RbBa3(N3)Te3 [P2/m]
functional: HSE06 hybrid DFT
calculated smallest valence-to-conduction band separation at the same k-point: 2.49 eV

copper(I) vanadate [I-42m]
functional: r2SCAN+rVV10
calculated smallest valence-to-conduction band separation at the same k-point: 0.52 eV
experiment: optical gap = 1.17 eV (roughly, at an unstated temperature, by diffuse reflectance, on a powder)

SrTaAsS [P63mc]
functional: HSE06 hybrid DFT
calculated smallest valence-to-conduction band separation at the same k-point: 0.72 eV

LiSnIO6 [P312]
functional: HSE06 hybrid DFT
calculated smallest valence-to-conduction band separation at the same k-point: 2.79 eV

Cs3(HF2)2I [Amm2]
functional: HSE06 hybrid DFT
calculated smallest valence-to-conduction band separation at the same k-point: 4.55 eV

mercuric sulfate [Cmcm]
functional: HSE06 hybrid DFT
calculated smallest valence-to-conduction band separation at the same k-point: 3.43 eV

ThZrIr2Sb2 [R3m]
functional: HSE06 hybrid DFT
calculated smallest valence-to-conduction band separation at the same k-point: 1.37 eV

RaBa3O4 [Pm-3m]
functional: HSE06 hybrid DFT
calculated smallest valence-to-conduction band separation at the same k-point: 3.12 eV

NaYTe2 [R-3m]
functional: HSE06 hybrid DFT
calculated smallest valence-to-conduction band separation at the same k-point: 2.97 eV

TlBiO2 [P2_1/m]
functional: r2SCAN+rVV10
calculated smallest valence-to-conduction band separation at the same k-point: 2.19 eV

K2CuRhCl6 [C2/m]
functional: rev-vdW-DF2
calculated smallest valence-to-conduction band separation at the same k-point: 0.64 eV

Ta3S2 [P21]
functional: r2SCAN meta-GGA
calculated smallest valence-to-conduction band separation at the same k-point: 0.18 eV